Calculated properties

| crystal | symmetry | case | functional | result | measured |
|---|---|---|---|---|---|
| cesium hexafluorostannate | P-3m1, #164 | - | HSE | volume per atom 20 Å³ per atom | - |
| Ba3 Co3 O8 | Amm2, #38 | - | r2SCAN+U | net magnetization 0.0 μB per atom | - |
| CaZnH4 | Cmcm | - | HSE | calculated VBM–CBM gap 4.1 eV | - |
| Hf2ZrS6 | P-31m | - | r2SCAN+rVV10 | ρ<sub>calc</sub> 5.25 g cm⁻³; energy relative to the most stable decomposition products 0 meV atom⁻¹; E<sub>coh</sub> 6.00 eV per atom | - |
| L21 Ni<sub>2</sub>CuSb | - | - | r²SCAN | ρ<sub>calc</sub> 9.67 g cm⁻³; energy relative to the most stable decomposition products 67 meV atom⁻¹; E<sub>coh</sub> 4.00 eV per atom; DOS at the Fermi level 0.47 per eV per atom | - |
| Bi1 Cd2 Rb1 Se4 | P-3m1, #164 | - | r²SCAN | ρ<sub>calc</sub> 5.65 g cm⁻³; energy relative to the most stable decomposition products 31 meV atom⁻¹; E<sub>coh</sub> 2.71 eV per atom | - |
| NiHPO<sub>4</sub>·4H<sub>2</sub>O | P1, #1 | - | GGA-PBEsol | net magnetization 0.0 μB per atom | - |
| F7 H1 Mo2 | I4<sub>1</sub>md, #109 | - | r2SCAN+U | ρ<sub>calc</sub> 3.22 g cm⁻³; energy relative to the most stable decomposition products 46 meV atom⁻¹ | - |
| B1 Ir3 Rh3 Sc2 | R3m, #160 | - | r²SCAN | shear elastic modulus 121 GPa; modulus of elasticity 310 GPa | - |
| F7 Na1 Ni1 Ti1 | Imma, #74 | - | r²SCAN | volume per atom 14 Å³ per atom | - |
| Cr3Si-type Ti<sub>3</sub>Pt | - | - | GGA-PBE | bulk modulus 158 GPa | - |
| Ni1 Si1 Ti1 | P-62m, #189 | - | r²SCAN | volume per atom 13 Å³ per atom | Ni1 Si1 Ti1 (Pnma): volume = 13.19 Å³/atom (diffraction) |
| Li2PdGeO4 | P4/nmm | no spin | r²SCAN | ΔH<sub>f</sub> -1.6 eV per atom | - |
| FePO4 | Cmcm | - | r2SCAN+U | ΔH<sub>f</sub> -2.2 eV per atom | FePO4 (phase not stated): formation enthalpy = -299.6 kcal/mol (298 K) |
| Au5 K2 Pd2 Rb1 | Cmmm, #65 | - | r²SCAN | net magnetization 0.0 μB per atom | - |
| As1 Cs1 Pb1 | P3m1, #156 | - | r2SCAN+rVV10 | volume per atom 37 Å³ per atom | - |